According to LDA, wurtzite indium nitride (P6<sub>3</sub>mc) (biaxially strained by +1.6% in the (0001) plane, cell otherwise fixed) has a strain energy per atom of 7.310 meV per atom and an average in-plane normal stress (+ tensile, − compressive) of 5.185 GPa.
At the r2SCAN level, RhNiAl2 (P4/mmm) (+2.4% uniaxial strain along [001], other dimensions held) shows a DOS near E<sub>F</sub> (about ±0.2 eV) of 0.416 states/eV per atom and a ⟨v<sub>F</sub>⟩ of 4.775 10⁵ m/s.
At the PET-OMAD-S (machine-learned potential) level, rhombohedral CdMg<sub>4</sub>S<sub>5</sub> (cadmium magnesium sulfide) (R3m) shows an E<sub>form</sub> of -1.26 eV atom⁻¹.
According to LDA, trigonal rubidium iron molybdate (RbFeMo<sub>2</sub>O<sub>8</sub>) (P-3m1) (-3% [1-100] uniaxial strain) has a lattice constant a of 5.393 Å, a c-axis length of 7.403 Å, a mass density of 4.032 g/cc, a ⟨d<sub>NN</sub>⟩ of 1.852 Å, a minimum first-shell distance around O of 1.726 Å and a distance from O to its farthest first-shell neighbor of 1.846 Å. Experimentally, unstrained RbFeMo2O8 (P-3m1) has a = 5.69, c = 7.48 Å.
At the PBE level, rhombohedral MgCd<sub>2</sub>Zn<sub>2</sub>O<sub>5</sub> (magnesium cadmium zinc oxide) (R3m) shows a hole effective mass (harmonic mean over directions) of 0.320 m_0.
At the PBEsol level, monoclinic YGaAl<sub>2</sub>N<sub>4</sub> (yttrium gallium aluminum nitride) (Cm) shows a theoretical band-gap energy of 2.11 eV.
At the PET-OMat-S (machine-learned potential) level, Zn2SSe (Cm) shows a bulk modulus B of 62 GPa.
According to PBEsol, orthorhombic potassium tritelluride (K<sub>2</sub>Te<sub>3</sub>) (Pnma) has a lattice constant a of 16.04 Å, a b-axis lattice constant of 10.15 Å, a c-axis length of 4.435 Å, a mass density of 4.241 g/cc, a ⟨d<sub>NN</sub>⟩ of 3.098 Å and a minimum first-shell distance around K of 3.470 Å. Measurements on it find a = 15.952, b = 10.343, c = 4.645 Å (diffraction, on the paper's own axes).
According to PBEsol, a two-dimensional structure of W<sub>2</sub>SeTe<sub>3</sub> (biaxial in-plane strain ε = +0.75%) (remark: doubtful) has an E<sub>vac</sub> − E<sub>VBM</sub> of 4.56 eV.
According to GFN1-xTB (tight binding), wurtzite indium arsenide (P6<sub>3</sub>mc) ((0001) in-plane biaxial strain of +0.5%) has a strain energy per atom of 0.399 meV per atom and an average in-plane normal stress (+ tensile, − compressive) of 0.444 GPa.
According to revPBE, rhombohedral MgZnSi<sub>2</sub>O<sub>6</sub> (R3) (lattice fixed to that of MgZnGe<sub>2</sub>O<sub>6</sub>) has a CBM effective mass of 0.31 m_0.
At the PBE0@PBE level, a two-dimensional structure of BiSb<sub>3</sub>S<sub>6</sub> (+1% in-plane uniaxial strain perpendicular to the shortest lattice vector) shows a theoretical lowest direct bandgap of 2.974 eV.
According to PBEsol, orthorhombic GeSnO<sub>4</sub> (Cmmm) has a lattice constant a of 6.450 Å, a b-axis lattice constant of 6.562 Å, a c-axis length of 3.060 Å, a mass density of 6.547 g/cc, a ⟨d<sub>NN</sub>⟩ of 1.929 Å and a minimum first-shell distance around Sn of 2.036 Å.
According to PBEsol, rhombohedral Li<sub>6</sub>WO<sub>6</sub> (lithium tungsten oxide) (R-3) has an E<sub>form</sub> of -2.09 eV atom⁻¹.
At the SevenNet-l3i5 (machine-learned potential) level, Hf3Mo3Sn2 (R32) (+1.2% biaxial strain in the (11-20) plane) shows a strain energy per atom of 3.140 meV per atom and an average in-plane normal stress (+ tensile, − compressive) of 2.187 GPa.
According to PET-MAD-S 1.6 (machine-learned potential), cubic CuAl<sub>3</sub> intermetallic (Pm-3m) (remark: without LO-TO splitting) has a highest Γ-point phonon frequency of 364 cm⁻¹.
According to PBEsol+U, hexagonal LuZn<sub>3</sub>PAs<sub>2</sub> (P-6m2) (under uniaxial strain of +1% in the [0001] direction, other dimensions fixed) has a theoretical band-gap energy of 0.80 eV.
At the PBEsol level, trigonal Y<sub>3</sub>AlN<sub>4</sub> (yttrium aluminum nitride) (P3m1) shows a bulk modulus B of 120 GPa.
According to r2SCAN, monoclinic NbW<sub>2</sub>Ta intermetallic (P2/m) ((001) in-plane biaxial strain of -1.6%) has a DOS near E<sub>F</sub> (about ±0.2 eV) of 0.680 states/eV per atom, a ⟨v<sub>F</sub>⟩ of 5.861 10⁵ m/s and an average in-plane normal stress (+ tensile, − compressive) of -4.417 GPa.
At the PBEsol level, monoclinic In<sub>4</sub>GaAlN<sub>6</sub> (indium gallium aluminum nitride) (Cm) (-1% [001] uniaxial strain) shows a lattice constant a of 12.51 Å, a b-axis lattice constant of 3.404 Å, a c-axis length of 8.055 Å, a mass density of 6.404 g/cc, a ⟨d<sub>NN</sub>⟩ of 2.029 Å and a minimum first-shell distance around N of 1.913 Å.
At the B3PW91 level, hexagonal WMoS<sub>4</sub> (tungsten molybdenum sulfide) (P-6m2) ((0001) in-plane biaxial strain of -1.5%) shows a theoretical band-gap energy of 1.85 eV. Measurements on unstrained WMoS4 (alloy, P63/mmc) find a band gap of 1.4 eV (photoluminescence at ambient conditions).
At the PBE level, rhombohedral PtAgCu<sub>2</sub> intermetallic (R-3m) (+1.6% [0001] uniaxial strain) shows a ⟨ε<sub>⊥</sub>⟩ of -0.389 %.
At the PBE level, a sheet of MoSSe (on the lattice of ZrSSe) (remark: doubtful) shows a workfunction of 5.58 eV.
At the PBEsol level, CoIr3 (Pmmm) shows a net magnetic moment μ of 0.31 μB/atom.
According to PBEsol, a two-dimensional structure of tin monoxide (SnO) has a minimum optical phonon frequency ω<sub>min</sub> at the Γ point (imaginary modes negative) of 96.09 cm⁻¹.
At the PBE level, trigonal MgCdS<sub>2</sub> (magnesium cadmium sulfide) (P3m1) (+0.5% [1-100] uniaxial strain) shows a minimum optical phonon frequency ω<sub>min</sub> at the Γ point (imaginary modes negative) of 64.52 cm⁻¹, an average ε<sub>∞</sub> of 4.897 and a n<sub>avg</sub> (long-wavelength limit, mean over directions) of 2.213.
At the SevenNet-0 (machine-learned potential) level, orthorhombic Sr<sub>2</sub>CaFeO<sub>4</sub> (strontium calcium iron oxide) (Pmmm) (remark: without LO-TO splitting) shows a highest Γ-point phonon frequency of 554 cm⁻¹.
According to PBE, orthorhombic CoAuSi<sub>2</sub> (cobalt gold silicide) (Pmn2<sub>1</sub>) (-3.6% [100] uniaxial strain) has a DOS near E<sub>F</sub> (about ±0.2 eV) of 0.375 states/eV per atom, a strain energy per atom of 5.950 meV per atom and a uniaxial stress (tension positive) of -3.337 GPa.
At the PET-OMat-S (machine-learned potential) level, rhombohedral RuCo<sub>2</sub>NiSi<sub>8</sub> (ruthenium cobalt nickel silicide) (R3m) ((10-10) in-plane biaxial strain of +1%) shows an atomic volume of 13.6 Å3/atom.
According to PBE+D3(BJ), ReNb3S4Se4 (No. 156) (+1% biaxial strain in the (0001) plane) has an atomic volume of 19.8 Å3/atom.
At the BLYP level, BiAl3O6 (R3) shows a theoretical lowest direct bandgap of 2.702 eV.
At the r2SCAN level, bcc chromium shows an atomic volume of 11.2 Å3/atom. As measured, it has a volume of 11.99 Å³/atom (diffraction).